DFT results

Task: estimate the r2SCAN result for GeSiCSn (space group No. 25).
Answer: density of states within about 0.2 eV of the Fermi energy 0.265 states/eV per atom and average Fermi velocity 8.555 10⁵ m/s

Task: estimate the rSCAN result for HfZrN₂ (space group No. 187) (-3.6% equibiaxial strain in (0001), other strain components zero).
Answer: density of states within about 0.2 eV of the Fermi energy 0.255 states/eV per atom

Q: What does PBEsol give for ScBSe3 (space group I-4m2) (+3% biaxial strain in the (001) plane) (remark: doubtful)?
A: The density of states within about 0.2 eV of the Fermi energy is 0.200 states/eV per atom.

Task: estimate the PBE+D3(BJ) result for TaWS₂Se₂ (space group No. 156) (uniaxial [112̄0] strain of +1.5%, laterally clamped).
Answer: density of states within about 0.2 eV of the Fermi energy 0.428 states/eV per atom, energy difference ΔE with respect to the unstrained lattice 2.467 meV/atom and longitudinal stress in uniaxial tension (+) or compression (−) 2.844 GPa

Q: What does r2SCAN give for simple cubic Bi (space group Pm-3m)?
A: The density of states within about 0.2 eV of the Fermi energy is 0.514 states/eV per atom and the average Fermi velocity is 17.80 10⁵ m/s.

Q: What does PBE give for BePbAs2 (space group R3m) (-3.6% uniaxial strain along [11-20])?
A: The density of states within about 0.2 eV of the Fermi energy is 0.137 states/eV per atom, the energy difference ΔE with respect to the unstrained lattice is 8.334 meV/atom and the longitudinal stress in uniaxial tension (+) or compression (−) is -2.955 GPa.

Task: estimate the revPBE result for Au₂ClBr (space group No. 166).
Answer: density of states within about 0.2 eV of the Fermi energy 0.299 states/eV per atom and average Fermi velocity 4.066 10⁵ m/s

Task: estimate the PBE result for TaV₃C₄ (space group No. 221).
Answer: density of states within about 0.2 eV of the Fermi energy 0.557 states/eV per atom, modulus of rigidity (Hill average) 214.6 GPa, modulus of elasticity (Hill average) 522.0 GPa, c11 660.7 GPa, c12 129.7 GPa and c44 186.1 GPa

Task: estimate the r2SCAN result for fluorite-type zirconium dihydride.
Answer: density of states within about 0.2 eV of the Fermi energy 0.443 states/eV per atom and average Fermi velocity 2.672 10⁵ m/s

Task: estimate the PBEsol result for Ca₂ZnGe₃H₂ (space group No. 6) (under biaxial strain of -0.8% in the (100) plane).
Answer: density of states within about 0.2 eV of the Fermi energy 0.037 states/eV per atom, energy difference ΔE with respect to the unstrained lattice 1.068 meV/atom and average in-plane stress (tensile positive) -1.252 GPa

Task: estimate the PBE result for WSi (space group No. 187).
Answer: density of states within about 0.2 eV of the Fermi energy 0.332 states/eV per atom and average Fermi velocity 4.871 10⁵ m/s

Q: What does r2SCAN give for Heusler VCo₂Al?
A: The density of states within about 0.2 eV of the Fermi energy is 0.309 states/eV per atom, the average Fermi velocity is 3.203 10⁵ m/s, the electron spin polarization in an energy window around E_F is 98.26 % and the max. atomic spin moment m_s is 1.123 Bohr magnetons.
In experiments on it, the ordered moment is 0.92 μB (for Co).

Q: What does r2SCAN give for B2 rhodium aluminide (space group No. 221)?
A: The density of states within about 0.2 eV of the Fermi energy is 0.242 states/eV per atom, the average Fermi velocity is 6.126 10⁵ m/s and the melting point is 2667 K.
When it is measured, the melting point is 2333 K (phase-diagram study by thermal analysis).

Task: estimate the PBE result for Ru₂PtNi (space group No. 156).
Answer: density of states within about 0.2 eV of the Fermi energy 1.338 states/eV per atom, direction-averaged Drude plasma frequency 6.111 eV, in-plane Drude plasma frequency 6.460 eV, intraband plasma frequency ω_p (E ∥ c) 5.344 eV, direction-averaged resistivity scaling figure of merit (ρ_0λ) 5.968 10⁻¹⁶ Ω m² and bulk resistivity × MFP, basal plane 5.479 10⁻¹⁶ Ω m²

Task: estimate the PBE+rVV10L result for SnZr3Ge4 (space group P-43m) (remark: doubtful).
Answer: density of states within about 0.2 eV of the Fermi energy 0.299 states/eV per atom

Task: estimate the PBE result for Ba₂TiPbO₆ (space group No. 123) (pressure: 2.5 GPa).
Answer: density of states within about 0.2 eV of the Fermi energy 0.023 states/eV per atom

Q: What does SCAN give for WC-type tantalum nitride?
A: The density of states within about 0.2 eV of the Fermi energy is 0.029 states/eV per atom.

Task: estimate the PBEsol result for palladium (Pd).
Answer: density of states within about 0.2 eV of the Fermi energy 2.123 states/eV per atom and average Fermi velocity 2.967 10⁵ m/s

Task: estimate the PBE result for HfZrCN (space group No. 160) (under biaxial strain of -3.6% in the (101̄0) plane).
Answer: density of states within about 0.2 eV of the Fermi energy 0.236 states/eV per atom and average Fermi velocity 8.698 10⁵ m/s

Q: What does rev-vdW-DF2 give for SnZn₃S₄ (space group No. 123)?
A: The density of states within about 0.2 eV of the Fermi energy is 0.152 states/eV per atom.

Task: estimate the vdW-DF-C09 result for AlZrN₂ (space group No. 164) (at the lattice parameters of AlMoN₂).
Answer: density of states within about 0.2 eV of the Fermi energy 0.206 states/eV per atom and average Fermi velocity 7.949 10⁵ m/s

Task: estimate the PBE result for Si₄C₃Ge (space group No. 215) (remark: doubtful).
Answer: density of states within about 0.2 eV of the Fermi energy 0.112 states/eV per atom

Task: estimate the optB88-vdW result for MoReS2Te2 (space group P3m1) (-4.5% biaxial strain in the (0001) plane, other dimensions held).
Answer: density of states within about 0.2 eV of the Fermi energy 0.340 states/eV per atom

Task: estimate the r2SCAN result for Cr3Si-type Nb₃Pt (under biaxial strain of +1.5% in the (111) plane).
Answer: density of states within about 0.2 eV of the Fermi energy 1.198 states/eV per atom, energy difference ΔE with respect to the unstrained lattice 6.521 meV/atom and average in-plane stress (tensile positive) 4.223 GPa

Task: estimate the revPBE+SOC result for Au3Cu3Sn2 (space group P-6m2) (-1% biaxial strain in the (0001) plane).
Answer: density of states within about 0.2 eV of the Fermi energy 0.273 states/eV per atom

Q: What does PBEsol give for RuPtNi2 (space group R-3m)?
A: The density of states within about 0.2 eV of the Fermi energy is 1.332 states/eV per atom and the average Fermi velocity is 3.203 10⁵ m/s.

Task: estimate the PBE result for CaMgCuS₃ (space group No. 174) (uniaxial [0001] strain of +3%, laterally clamped).
Answer: density of states within about 0.2 eV of the Fermi energy 0.485 states/eV per atom, energy difference ΔE with respect to the unstrained lattice 6.984 meV/atom and longitudinal stress in uniaxial tension (+) or compression (−) 3.649 GPa

Q: What does PBEsol give for ZrNbNi₂ (space group No. 6) (uniaxial strain ∥ [010]: -3.6%)?
A: The density of states within about 0.2 eV of the Fermi energy is 1.102 states/eV per atom, the average Fermi velocity is 2.086 10⁵ m/s, the energy difference ΔE with respect to the unstrained lattice is 7.382 meV/atom and the longitudinal stress in uniaxial tension (+) or compression (−) is -4.062 GPa.

Q: What does r2SCAN give for Li2AuGe (space group F-43m) (on the lattice of Li2AuSn)?
A: The density of states within about 0.2 eV of the Fermi energy is 0.282 states/eV per atom and the average Fermi velocity is 9.080 10⁵ m/s.

Q: What does PBE+D3(BJ) give for AuGaH4 (space group Cmmm)?
A: The density of states within about 0.2 eV of the Fermi energy is 0.029 states/eV per atom.

Q: What does PBE give for EuAl2Si2 (space group P-3m1) (+0.5% uniaxial strain along [0001]) (remark: doubtful)?
A: The density of states within about 0.2 eV of the Fermi energy is 0.627 states/eV per atom and the electron spin polarization in an energy window around E_F is 77.03 %.

Q: What does r2SCAN give for TiTaS₂Te₂ (space group No. 187) (pressure: 1 GPa)?
A: The density of states within about 0.2 eV of the Fermi energy is 0.712 states/eV per atom.